DFT results

DFT-PBEsol predicts that AlSnY2C [P4/mmm] has a single-crystal elastic constant C33 of 163.7 GPa, a single-crystal elastic constant C44 of 68.58 GPa, an isotropic Poisson ratio (VRH) of 0.267, a polycrystalline longitudinal elastic wave velocity v_l of 5.421 km s⁻¹, a transverse wave speed c_T in a polycrystalline solid of 3.055 km s⁻¹ and a Debye temperature Θ_D from the average sound velocity of 374.6 K. PET-OMAD-S (machine-learned potential) predicts that InNaRb2F6 [Fm-3m] (remark: without LO-TO splitting) has a highest phonon wavenumber at q = 0 (without LO–TO splitting) of 496 cm⁻¹. DFT (r2SCAN) gives Ga2Ca3O6 [I4/mmm] (P = 6 GPa) a static dielectric constant of 24.6. r2SCAN+SOC gives HfTiNbGa [P4mm] a calculated E_gap of 0.00 eV. DFT-PBEsol predicts that Cs3K2AuSb2 [R-3m] has a B_0 of 16 GPa. DFT (r2SCAN) gives ordered Sc0.5Ga0.5N [P3m1] (uniaxial strain ε = -3% along [1-100]) a strain energy of 6.731 meV atom⁻¹ and a σ (uniaxial, tension positive) of -5.494 GPa. DFT-PBEsol gives Cs2SeI4 [I4/mmm] ((001) plane strained biaxially by -2.4%) (remark: without LO-TO splitting) a highest phonon wavenumber at q = 0 (without LO–TO splitting) of 155 cm⁻¹. In experiments on GaCo (Pm-3m), the volume is 11.98 Å³/atom (diffraction). hybrid DFT (HSE06) predicts that GaCo [P213] (remark: doubtful) has a V/N of 13.5 Å³ per atom. rVV10 predicts that Al2In4PSb5 [P3m1] has a calculated E_gap of 0.00 eV. DFT-PBEsol predicts that ScTl2InCl6 [R3] (remark: doubtful) has a cell length c of 18.51 angstrom. DFT-PBEsol predicts that BaVNiP2 [I-4m2] (+1.6% biaxial strain in the (110) plane) has a magnetic moment of 0.19 μB per atom. PET-MAD-S 1.6 (machine-learned potential) predicts that Zn2MgSe3 [P63mc] has a single-crystal elastic constant C44 of 19.00 GPa, an isotropic Poisson ratio (VRH) of 0.312, a polycrystalline longitudinal elastic wave velocity v_l of 4.376 km s⁻¹, a transverse wave speed c_T in a polycrystalline solid of 2.287 km s⁻¹ and a Debye temperature Θ_D from the average sound velocity of 264.3 K.